| compound | symmetry | system | functional | result | lab value |
|---|---|---|---|---|---|
| Ba3SrO4 | Pm-3m | +4.5% shear strain between [110] and [001] | ωB97X | computed smallest valence-to-conduction band gap at the same k-point 8.359 eV | - |
| α-PtO2 | P63mc, no. 186 | - | HSE06+D3(BJ) | computed smallest valence-to-conduction band gap at the same k-point 3.581 eV | - |
| In3Ga3Sb4As2 | P3m1, no. 156 | - | r2SCAN0 | computed smallest valence-to-conduction band gap at the same k-point 0.515 eV | - |
| GaAl2P3 | P3m1, no. 156 | - | DD-PBE0 | computed smallest valence-to-conduction band gap at the same k-point 2.820 eV | - |
| In2AlGa3Sb6 | P1, no. 1 | - | r²SCAN | computed smallest valence-to-conduction band gap at the same k-point 0.425 eV | - |
| Cu2ZnSiS4 | Pmn21 | - | HISS | computed smallest valence-to-conduction band gap at the same k-point 3.250 eV | smallest direct gap 3.48 eV (wurtz-stannite, single crystal, E parallel to c, extrapolated to 0 K, piezoreflectance) |
| CuInO2 | R-3m, no. 166 | on the lattice of CuTlO2 | HSE | computed smallest valence-to-conduction band gap at the same k-point 2.204 eV | - |
| BaPb3O4 | I4mm, no. 107 | +1.5% uniaxial strain along [100] | MN15-L | computed smallest valence-to-conduction band gap at the same k-point 2.424 eV | - |
| In2AlPSb2 | Cm, no. 8 | - | mTASK | computed smallest valence-to-conduction band gap at the same k-point 1.270 eV | - |
| Cs2KCo3Se6 | C2/m, no. 12 | +1.2% biaxial strain in the (100) plane | AM05 | computed smallest valence-to-conduction band gap at the same k-point 0.538 eV | - |
| Ba3SiS4O | R3m | on the lattice of Ba3GeS4O | HSE | computed smallest valence-to-conduction band gap at the same k-point 3.954 eV | - |
| CaOBr | C2/m, no. 12 | - | r2SCAN+D3(BJ) | computed smallest valence-to-conduction band gap at the same k-point 3.503 eV | - |
| BaAgSi2P3 | P21/m | - | MS2 | computed smallest valence-to-conduction band gap at the same k-point 1.834 eV | - |
| BaMg2PAs | P3m1, no. 156 | - | M08-HX | computed smallest valence-to-conduction band gap at the same k-point 4.266 eV | - |
| Ag3Tl2BiO6 | C2/m, no. 12 | +0.8% biaxial strain in the (100) plane | mBJ | computed smallest valence-to-conduction band gap at the same k-point 1.954 eV | - |
| Al2BP3 | Imm2, no. 44 | +1.5% biaxial strain in the (001) plane | GGA-PBEsol | computed smallest valence-to-conduction band gap at the same k-point 1.022 eV | - |
| Mg3Zn2Se5 | I-4m2, no. 119 | - | HSE | computed smallest valence-to-conduction band gap at the same k-point 2.951 eV | - |
| MgZnO2 | Pmn21 | - | RS-DDH | computed smallest valence-to-conduction band gap at the same k-point 4.600 eV | MgZnO2 (alloy, P63mc): band gap 4.5 eV (film) |
| Al6PAs4Sb | P3m1, no. 156 | - | HSE | computed smallest valence-to-conduction band gap at the same k-point 1.288 eV; hole effective mass m_h* harmonically averaged over directions 0.291 m0 | - |
| Mg2Si2PSb3 | C2, no. 5 | - | mBEEF | computed smallest valence-to-conduction band gap at the same k-point 1.385 eV | - |
| LuSbCl6 | C2, no. 5 | - | r²SCAN | computed smallest valence-to-conduction band gap at the same k-point 3.928 eV | - |
| Na2PtSe2 | Cmc21, no. 36 | +2.4% uniaxial strain along [010], other dimensions held | HSE | computed smallest valence-to-conduction band gap at the same k-point 2.438 eV; strain energy per atom 1.785 meV per atom; stress along the uniaxial loading direction (positive for tension) 1.013 GPa | - |
| AgAuS | P21/m, no. 11 | - | r2SCANh | computed smallest valence-to-conduction band gap at the same k-point 0.904 eV | - |
| AlB2P3 | P3m1, no. 156 | -0.75% uniaxial strain along [0001] | OFR2 | computed smallest valence-to-conduction band gap at the same k-point 1.590 eV | - |